Computed values

crystal  symmetry  system  functional  remark  result  measured
Cu2Ta2Si2AsP  No. 99  lattice fixed to that of Zr2Cu2Si2AsP  HISS+SOC  -  density of states within about 0.2 eV of the Fermi level 0.283 states/eV per atom  -
Z phase (CrTaN)  -  -  DFT-PBEsol  -  volume 10.9 Å³/atom  -
BeGePAs  No. 24  -  r2SCAN+D3(BJ)  -  calculated band gap 0.97 eV  -
PbSnAg2Br6  No. 8  -  DFT (LDA)  doubtful: it includes the strain energy of another functional's geometry  formation energy -0.79 eV/atom  -
CaSrI4  No. 65  -  TASK  -  calculated smallest direct gap 5.293 eV  -
W2GeSi3  P4/nmm  -  DFT-PBEsol  -  density of states within about 0.4 eV of the Fermi level 0.163 states/eV per atom; shear modulus (Hill average) 185.5 GPa; Young's modulus (Hill average) 435.1 GPa; elastic constant C11 476.9 GPa; elastic constant C12 66.82 GPa; elastic constant C13 102.0 GPa  -
Zn3Pt2Sc  No. 191  +0.5% equibiaxial strain in (0001)  DFT-PBEsol  -  volume 16.0 Å³/atom  -
Cs2NaIrCl6  Fm-3m  -0.8% uniaxial strain along [110]  rev-vdW-DF2  -  energy relative to the unstrained cell 0.143 meV/atom; uniaxial stress, positive in tension -0.253 GPa  -
ScAcAgKSe4  No. 10  -  optB86b-vdW  -  formation energy -1.41 eV/atom  -
ZnNb  No. 11  -  DFT-PBEsol  -  density of states within about 0.2 eV of the Fermi level 0.648 states/eV per atom; shear modulus (Hill average) 55.42 GPa; Young's modulus (Hill average) 148.5 GPa; Drude plasma energy (mean over directions) 4.109 eV; resistivity times mean free path, ρλ (mean over directions) 13.04 10⁻¹⁶ Ω m²; Poisson's ratio (Hill average) 0.340  -
Ru2PtIn  I4/mmm  -  DFT (LDA)  -  formation energy 0.11 eV/atom  -
Y3MgC  No. 221  -  DFT-PBEsol  without LO-TO splitting  highest zone-center phonon frequency 246 cm-1  -
GaCoFe2  No. 216  -  MS2  -  net magnetic moment 1.44 μB/atom  GaCoFe2 (L2_1, Fm-3m): saturation moment per atom = 1.27 μB
W2MoB6  No. 166  -  hybrid DFT (HSE06)  -  density of states within about 0.4 eV of the Fermi level 0.354 states/eV per atom  -
InScS2  No. 194  -1.5% equibiaxial strain in (0001)  r2SCANh  -  energy relative to the unstrained cell 3.703 meV/atom; mean in-plane stress, positive in tension -1.795 GPa  -
PdCuAs  No. 216  -  hybrid DFT (HSE06)  -  calculated band gap 0.00 eV  -
AgPd2SrBa  No. 5  -  r2SCAN+rVV10  -  volume 25.1 Å³/atom  -
IrTiGe  No. 194  -  DFT (LDA)  doubtful: it includes the strain energy of another functional's geometry  formation energy -0.71 eV/atom  -
wolframite-type NbGaO4  -  -  DFT (r2SCAN)  -  density 5.895 g/cm³; mean distance to the nearest neighbour 1.920 Å; lattice constant a 4.616 Å; lattice constant b 5.581 Å; lattice constant c 4.957 Å; β of the conventional cell 90.86 °  -
CuAlTe2  I-42d  -1.6% biaxial strain in the (001) plane  DFT (r2SCAN)  -  energy relative to the unstrained cell 3.348 meV/atom; mean in-plane stress, positive in tension -1.238 GPa  -
AlAg2LiF6  No. 225  -  DFT (r2SCAN)  -  formation energy -2.71 eV/atom  -
InHg2AgTe2Se2  No. 42  -  DFT (LDA)  doubtful: it includes the strain energy of another functional's geometry  energy of mixing from AgHg2InSe4 and AgHg2InTe4 in the I-42m structure 11.94 meV/atom  -
HgMg3Te4  No. 215  -  PBEsol+D3  -  lowest optical phonon at the zone centre (negative if imaginary) 27.44 cm⁻¹  -
Mg2PdIr  No. 225  -  PET-MAD-S 1.6 (machine-learned potential)  -  formation energy -0.53 eV/atom  -
Tl2FBr  R-3m  -  DFT-PBEsol  -  static dielectric constant 33.7  -
ZnRhHf4  No. 123  +2% equibiaxial strain in (001)  DFT-PBEsol  -  volume 18.9 Å³/atom  -
NbScPb2O6  No. 123  lattice fixed to that of Pb2AlNbO6  hybrid DFT (HSE06)  -  calculated smallest direct gap 2.107 eV  unstrained NbScPb2O6 (alloy, Pm-3m): band gap = 3.2 eV (optical absorption edge)
In3GaP3As  Cm  -1.2% biaxial strain in the (001) plane  PET-MAD-S 1.6 (machine-learned potential)  -  volume 24.6 Å³/atom  -
ZnCrNb2  No. 123  -  DFT-PBEsol  without LO-TO splitting  highest zone-center phonon frequency 262 cm-1  -
BiInS4  No. 13  -  hybrid DFT (HSE06)  -  lowest optical phonon at the zone centre (negative if imaginary) -75.60 cm⁻¹  -
RuCa4  No. 221  -  DFT (LDA)  -  density of states within about 0.2 eV of the Fermi level 0.987 states/eV per atom; shear modulus (Hill average) 17.74 GPa; Young's modulus (Hill average) 45.77 GPa; elastic constant C11 72.64 GPa; elastic constant C12 18.14 GPa; elastic constant C44 13.22 GPa  -
HgLaSi  No. 109  -  hybrid DFT (HSE06)  -  lowest optical phonon at the zone centre (negative if imaginary) 36.70 cm⁻¹  -